Na2C2O4 (P21/c): theory against experiment

Formation energy. Calculations give -1.649 eV/atom with r2SCAN, -1.68 eV/atom with the RPA on formation and cohesion (on r2SCAN's orbitals), -1.578 eV/atom with HSE06, -1.542 eV/atom with PBE and -1.677 eV/atom with r2SCAN+rVV10. Experiment gives -1318 kJ/mol, or -1.7075 eV/atom (formation enthalpy, 298 K) and -1323 kJ/mol, or -1.714 eV/atom (formation enthalpy, powder, 298.15 K, solution calorimetry).

Highest zone-center phonon (calculated without LO-TO splitting). Calculations give 1657 cm⁻¹ with r2SCAN, 1642 cm⁻¹ with PBEsol and 1704 cm⁻¹ with HSE06. Experiment gives 1643 cm⁻¹ (Raman microprobe).

Volume. Calculations give 11.88 Å³/atom with WC, 11.8 Å³/atom with PET-OMat-S+D3(BJ) (machine-learned potential), 12.46 Å³/atom with PBE, 11.72 Å³/atom with the RPA on the volume (on PBEsol's orbitals), 12.03 Å³/atom with HSE06, 11.92 Å³/atom with PET-OMAD-S (machine-learned potential), 11.37 Å³/atom with r2SCAN+rVV10, 11.64 Å³/atom with r2SCAN, 11.81 Å³/atom with SevenNet-0+D3(BJ) (machine-learned potential) and 11.85 Å³/atom with PBEsol. Measurements give 11.71 Å³/atom (140 K, diffraction) and 11.92 Å³/atom (295 K, diffraction).